Sb4O4(SO4)(OH)2 (Pca21): theory against experiment

Density
- calculated, r²SCAN: 4.59 g/cm³
- calculated, r2SCAN+rVV10: 4.73 g/cm³
- lab: 4.62 g/cm³ (klebelsbergite, measured specific gravity)
- lab: 4.69 g/cm³ (klebelsbergite, calculated from X-ray cell)

Volume
- calculated, r2SCAN+rVV10: 14.06 Å³/atom
- calculated, r²SCAN: 14.5 Å³/atom
- lab: 14.16 Å³/atom (diffraction)